DFT results

With r2SCAN, we obtain for monoclinic Zr$_{3}$Ni$_{5}$Pd$_{4}$ [C2/m] a volume per atom of 14 A^3/atom.

Calculations on orthorhombic NaLi$_{2}$Gd$_{2}$AlSi$_{2}$O$_{8}$F$_{4}$ [Ibca] with an estimate of Ce³⁺'s light (r2SCAN+U ΔSCF and a learned potential's force constants) yield an estimated Ce³⁺ Stokes shift of 0.38 eV and a predicted full width at half maximum of each of the two Ce³⁺ emission sub-bands at room temperature of 262 meV.

Calculations on Bi2CdO4 [C2/m] with r2SCAN+D4 yield a calculated E$_{g}$ of 2.4 eV.

With r2SCAN+rVV10, we obtain for RaHgTe2 [I4/mcm] a theoretical density of 7.07 g/cc, a ΔE vs. competing phases of 32 meV/atom and an atomization energy per atom of 2.92 eV per atom.

With r2SCAN, we obtain for a (001)-oriented surface of monoclinic Sr$_{7}$Cu$_{16}$CdSi$_{8}$Se$_{32}$ [C2] (remark: perhaps lowered by a distortion) a surface energy of 0.5 J/m².

With r2SCAN, we obtain for tetragonal Zr$_{2}$N [I4$_{1}$/amd] a theoretical density of 6.62 g/cc, an atomization energy per atom of 6.76 eV per atom and a DOS at E$_{F}$ of 0.413 per eV per atom.

Calculations on cubic Cs$_{2}$TeSe$_{3}$ [P2$_{1}$3] with r2SCAN+rVV10 yield a rigidity modulus of 7 GPa and an elastic modulus (E) of 18 GPa.

With r2SCAN, we obtain for a (312)-oriented surface of tetragonal Sc$_{2}$ZrWOs$_{4}$ [P4/mmm] an electron work function of 3.6 eV.

Calculations on a (10$\bar{1}$1)-oriented surface of hexagonal beryllium tungstate [P6$_{4}$22] with r2SCAN yield a surface energy of 0.6 J/m².

With r2SCAN, we obtain for a (20$\bar{2}$1)-oriented surface of hexagonal Sc$_{2}$Ni$_{12}$Ge$_{7}$ [P$\bar{6}$] (NSP calculation) a surface energy of 1.7 J/m².

Calculations on a (001)-oriented surface of monoclinic Ti$_{8}$Nb$_{3}$SbO$_{26}$ [P2/m] (on: cation) with r2SCAN+U yield an E$_{ads}$(NH$_{3}$) on a metal or metalloid ion of -1.14 eV.

With a Pourbaix diagram (r2SCAN, with tabulated energies of ions and oxides), we obtain for orthorhombic Nb$_{3}$WCrSiB$_{2}$ [Fmm2] (pH: 1) an aqueous decomposition free energy ΔG$_{pbx}$ at 0.3 V and pH 1 of 3.43 eV per atom, a fraction of non-O, non-H atoms dissolved or released as gas at pH 1 and 0.3 V of 50 % and a V(O-containing solid products)/V(parent) at pH 1, E = 0.3 V of 1.9.